Simulation summary

HSE06 hybrid DFT run on rhombohedral AlBiPo (R-3m) finished: calculated band gap = 0.00 eV
HSE06 hybrid DFT run on rhombohedral AgTaO3 (R-3c) finished: calculated band gap = 3.39 eV
DFT (PBE) run on hexagonal YRu2 (P6_3/mmc) finished: calculated band gap = 0.00 eV [experiment: band gap = 0 eV (C14, a metal, no gap)]
HSE06 hybrid DFT run on NaCuO2 (C2/m) finished: calculated band gap = 2.58 eV
HSE06 hybrid DFT run on monoclinic TlBSe3 (Cc) finished: calculated band gap = 1.56 eV
HSE06 hybrid DFT run on tetragonal zircon BiVO4 (I4_1/amd) finished: calculated band gap = 3.67 eV
HSE06 hybrid DFT run on rhombohedral AgMgCl3 (R-3) finished: calculated band gap = 4.66 eV
HSE06 hybrid DFT run on Rb2InBrCl2 (P4/nmm) finished: calculated band gap = 2.55 eV
HSE06 hybrid DFT run on rhombohedral Si8B2As4O25 (R3) finished: calculated band gap = 5.75 eV
HSE06 hybrid DFT run on tetragonal GeO2 (P4_2/nmc) finished: calculated band gap = 4.13 eV [experiment: GeO2 (rutile, P42/mnm): band gap = 4.6 eV (single crystal, spectroscopic ellipsometry)]
HSE06+D3 run on cubic HgBeF2 (Fd-3m) finished: calculated band gap = 0.99 eV
G0W0 with spin-orbit coupling run on zincblende BN finished: calculated band gap = 6.60 eV [experiment: band gap = 6.4 eV (zincblende, 300 K)]
DFT (PBE) run on cubic NaPtIn2 (Fm-3m) finished: calculated band gap = 0.00 eV
HSE06 hybrid DFT run on rhombohedral Na4BaBi2 (R-3m) finished: calculated band gap = 0.61 eV
r2SCAN meta-GGA run on CaCO3 (Ama2) finished: calculated band gap = 5.26 eV
r2SCAN meta-GGA run on monoclinic Ba2Be(PO4)2 (Pc) finished: calculated band gap = 5.16 eV